Computed values

[HSE06] wurtzite InN, [11̄00]–[0001] shear strain: +1.5%: calculated smallest direct gap = 0.718 eV, energy relative to the unstrained cell = 0.254 meV/atom, shear stress = 0.936 GPa [measured: unstrained InN (P63mc): band gap 0.7 eV (approximate)]
[HISS+SOC] Cd₂PbSe₂S₂ in Fmm2, no. 42: calculated smallest direct gap = 1.576 eV
[HSE06] GaAlB2P4 in Amm2, on the lattice of GaAlB2As4: calculated smallest direct gap = 1.815 eV
[r2SCAN] BeAg₂GeS₄ in I4̄, no. 82, [110]–[001] shear strain: +1.12%: calculated smallest direct gap = 1.962 eV
[HSE06] AgCdAlTe₃ in Cm, no. 8: calculated smallest direct gap = 1.306 eV
[HSE06] MgGaAlSeSTe₂ in P1, no. 1, (010) plane strained biaxially by +1%: calculated smallest direct gap = 2.764 eV
[HSE06] rock-salt ScN in Fm-3m: calculated smallest direct gap = 2.023 eV [measured: smallest direct gap 2.1 eV (rock-salt)]
[HSE12s] SrSnHgO2Br2 in Cm: calculated smallest direct gap = 3.350 eV
[HSE12] ZnO in F-43m, +3.38% shear strain between [001] and [110]: calculated smallest direct gap = 2.837 eV [measured: unstrained ZnO (zinc blende, F-43m): band gap 3.27 eV]
[r2SCAN] Cu2AlBSe4 in I-4, +1.5% uniaxial strain along [001]: calculated smallest direct gap = 1.801 eV
[PBEsol+D3] CsKPbF6 in P3m1: calculated smallest direct gap = 3.790 eV
[HSE12s] Li₂BeSnS₄ in I4̄, no. 82, in the unit cell of Li₂BeSnSe₄: calculated smallest direct gap = 3.440 eV
[LDA] PbGe₄SeTe₄ in I4/mmm, no. 139: calculated smallest direct gap = 0.444 eV
[LDA] NaScPb₂O₆ in R3, no. 146, (101̄0) plane strained biaxially by -0.5%: calculated smallest direct gap = 1.150 eV
[HSE06] Pb₂AlNbO₆ in Fm3̄m, no. 225, [001]–[110] shear strain: +1.2%: calculated smallest direct gap = 3.713 eV
[LDA] InAlTe₃ in C2/m, no. 12: calculated smallest direct gap = 0.495 eV
[PBEsol] YGaAl3N5 in Imm2: calculated smallest direct gap = 2.133 eV
[optB88-vdW] ordered Ge₀.₃₇₅Si₀.₆₂₅ in R3m, no. 160: calculated smallest direct gap = 1.011 eV
[r²SCAN-L] K₂NaBi in P6₃/mmc, no. 194, -3% (0001) biaxial strain, out-of-plane dimension fixed: calculated smallest direct gap = 0.288 eV
[HSE06] ordered Ga₀.₇₅Al₀.₂₅P₀.₅As₀.₅ in P3m1, no. 156, +0.8% strain applied along the [11̄00] axis: calculated smallest direct gap = 1.783 eV
[HSE06] Li₂SiSSe₂ in Cmc2₁, no. 36, in the unit cell of Li₂GeSSe₂: calculated smallest direct gap = 3.522 eV
[HSE06] BaCa₂MgSi₂O₈ in P3̄, no. 147: calculated smallest direct gap = 7.042 eV
[RS-DDH] AlSb in F-43m, +1% uniaxial strain along [110]: calculated smallest direct gap = 1.866 eV [measured: unstrained AlSb (F-43m): smallest direct gap 2.3 eV]
[HSEsol] ordered Cd₀.₇₅Zn₀.₂₅Se₀.₂₅Te₀.₇₅ in Cm, no. 8: calculated smallest direct gap = 1.262 eV